Calculated properties

PET-OMAD-S (machine-learned potential) predicts that ordered Sn₀.₂₅Si₀.₇₅C (P4̄3m, cubic) has a speed of sound (longitudinal, polycrystalline) of 9.235 km/s, a transverse sound velocity vt of the polycrystalline aggregate of 5.667 km/s and an elastic Debye temperature θD of 823.3 K. PBEsol gives rock salt LaP (P = 6 GPa) an a of 5.843 Å, a mass density of 5.655 g/cm^3, a mean nearest-neighbour (NN) spacing of 2.922 Å, a minimum first-shell distance around P of 2.922 Å, a longest center-to-vertex distance in the P coordination polyhedron of 2.922 Å and a ΔV/V of -6.545 %. In the lab, LaP (cubic, Fm-3m) at ambient pressure shows a density of 5.18 g/cm³ (theoretical density). In the lab, LaP (rock-salt, Fm-3m) at ambient pressure shows a = 6.01 Å. rSCAN predicts that LaPd2Pb (P4/mmm) (remark: doubtful: it includes the strain energy of another functional's geometry) has an E_mix (ref. LaPb₃ and LaPd₃, both Pm3̄m) of 140.4 meV per atom. revPBE gives zinc blende ZnTe ((001) in-plane biaxial strain of -0.8%) a strain-induced change in total energy of 0.759 meV per atom and an avg. in-plane stress (+ = tension) of -0.467 GPa. GW (G0W0@PBE) predicts that hexagonal K₃Sb has a computed E_gap of 0.78 eV. Experiment gives it a band gap of 1.1 eV (α). PBEsol predicts that Be (P63/mmc) (+1.2% uniaxial strain along [0001]) has a computed E_gap of 0.00 eV. In experiments on unstrained Be (P63/mmc), the band gap is 0 eV (a metal, no gap). PBEsol gives Sn3WO8 (Immm) a K0 of 162 GPa. SevenNet-l3i5 (machine-learned potential) gives rock-salt ScN (Fm-3m) a mean atomic volume of 11.5 Å³ per atom. In the lab, it shows a volume of 10.94 Å³/atom (diffraction). LDA predicts that CdZrO3 (R-3) has an electron effective mass of 0.53 m₀. PBEsol predicts that KTaO3 (Pm-3m) (-4.5% uniaxial strain along [001]) has a wavenumber of the lowest-lying optical phonon at the Brillouin zone centre (negative if imaginary) of -179.6 cm^-1. GLLB-SC predicts that rutile ZnF₂ has a computed E_gap of 6.69 eV. Experiment gives it a band gap of 7.0 eV. SevenNet-0 (machine-learned potential) predicts that WMoCSi (Pmm2) (remark: doubtful: it relaxed to a cell whose proportions differ from the given one's by over 8%) has an isotropic shear modulus μ (Hill approximation) of 60.03 GPa, a modulus of elasticity (Hill average) of 166.3 GPa, a Poisson's ratio (Voigt–Reuss–Hill average) of 0.385, a speed of sound (longitudinal, polycrystalline) of 5.658 km/s, a transverse sound velocity vt of the polycrystalline aggregate of 2.444 km/s and an elastic Debye temperature θD of 347.7 K. PET-OMAD-S (machine-learned potential) predicts that silver subfluoride (Ag2F) (P-3m1) has an isotropic shear modulus μ (Hill approximation) of 25.70 GPa, a modulus of elasticity (Hill average) of 71.14 GPa, an elastic stiffness c11 of 127.6 GPa, an elastic stiffness c12 of 70.30 GPa, an elastic stiffness c13 of 84.77 GPa and an elastic stiffness c33 of 229.2 GPa. r²SCAN predicts that NaP₃ (R3̄m, rhombohedral) (remark: doubtful: it relaxed to a cell whose proportions differ from the given one's by over 8%) has a computed E_gap of 1.44 eV. r²SCAN predicts that TaTiMo (P3m1, trigonal) (lattice fixed to that of TaWMo) has a c-axis resistivity–mean free path product of 6.774 10⁻¹⁶ Ω m². PBEsol gives alpha-Mg₃Sb₂ (remark: doubtful: the gap is so narrow that the bands may be crossed or inverted) a computed E_gap of 0.08 eV. In experiments on it, the band gap is 0.82 eV (hexagonal). r²SCAN gives LuAuGe (P6₃mc, hexagonal) ((0001) in-plane biaxial strain of +1.5%) a mean atomic volume of 20.3 Å³ per atom. Experiment gives unstrained LuAuGe (P63mc) a volume of 19.68 Å³/atom (diffraction). r²SCAN predicts that Rb (Im3̄m, cubic) has a mean atomic volume of 94.6 Å³ per atom. In experiments on it, the volume is 88.23 Å³/atom (77 K, diffraction). PBEsol gives Ba4Te3Se (Pm-3m) a formation enthalpy of -1.84 eV per atom. PET-MAD-S 1.6 (machine-learned potential) gives delafossite ScCuO₂ (R3̄m, rhombohedral) (+3% (101̄0) biaxial strain, out-of-plane dimension fixed) a strain-induced change in total energy of 26.53 meV per atom and an avg. in-plane stress (+ = tension) of 10.19 GPa. PBEsol predicts that LuN (Fm3̄m, cubic) has a Poisson's ratio (Voigt–Reuss–Hill average) of 0.176, a speed of sound (longitudinal, polycrystalline) of 5.694 km/s, a transverse sound velocity vt of the polycrystalline aggregate of 3.569 km/s and an elastic Debye temperature θD of 496.9 K. EAM (force field) predicts that dhcp Au has an elastic stiffness c44 of 22.45 GPa, a Poisson's ratio (Voigt–Reuss–Hill average) of 0.420, a speed of sound (longitudinal, polycrystalline) of 3.254 km/s, a transverse sound velocity vt of the polycrystalline aggregate of 1.206 km/s and an elastic Debye temperature θD of 158.5 K. In the lab, Au (Fm-3m) shows a Poisson's ratio of 0.42, a longitudinal speed of sound of 3316 m/s, or 3.316 km/s, a transverse speed of sound of 1200 m/s (293 K, hard-drawn) and a Debye temperature of 164 K (calorimetric, from T-cubed law below 20 K). PBEsol gives Al₃Ag (P4/mmm, tetragonal) (remark: without LO-TO splitting) a highest phonon wavenumber at q = 0 (without LO–TO splitting) of 292 cm^-1. PET-MAD-S 1.6 (machine-learned potential) gives B₂AsSb (R3m, rhombohedral) ((112̄0) in-plane biaxial strain of +1.5%) a mean atomic volume of 16.3 Å³ per atom. PBEsol predicts that HgAl₂S₄ (I4̄, tetragonal) has a wavenumber of the lowest-lying optical phonon at the Brillouin zone centre (negative if imaginary) of 65.66 cm^-1, a directionally averaged lattice thermal conductivity κL at 300 K of 3.278 W/m·K, a κ_lat ⊥ c at 300 K of 3.231 W/m·K, a κL along the c axis at 300 K of 3.370 W/m·K and an orientation-averaged phonon thermal conductivity at 300 K for isotopically pure material of 3.292 W/m·K. PBEsol predicts that ScInGaN₃ (P3m1, trigonal) has an a of 3.167 Å, a c-axis length of 7.641 Å, a mass density of 6.791 g/cm^3 and a mean nearest-neighbour (NN) spacing of 2.206 Å. PBEsol predicts that merenskyite (PdTe₂) has a room-temperature resistivity of 17.9 μΩ-cm. When it is measured, the resistivity is 60 μΩ cm (CdI2 type, ceramic, 300 K, electrical resistivity). HSE06@PBE gives calcite CaCO₃ (R3̄c, rhombohedral) a computed E_gap of 7.23 eV. PET-OMAD-S (machine-learned potential) gives TiTaMoAl₅ (P4/mmm, tetragonal) a K0 of 127 GPa. MS2 gives GaBAs₂ (P4̄m2, tetragonal) ((001) in-plane biaxial strain of -1.2%) a mean atomic volume of 17.7 Å³ per atom. r²SCAN gives fluorite-type AuGa₂ ((001) in-plane biaxial strain of +3%) an average DOS within approximately ±0.2 eV of the Fermi level of 0.300 states/eV per atom, an average vF of 11.43 10⁵ m/s and an avg. in-plane stress (+ = tension) of 2.123 GPa. PBEsol predicts that ordered Mg₀.₈₇₅Zn₀.₁₂₅ (P6̄m2, hexagonal) has a K0 of 40 GPa.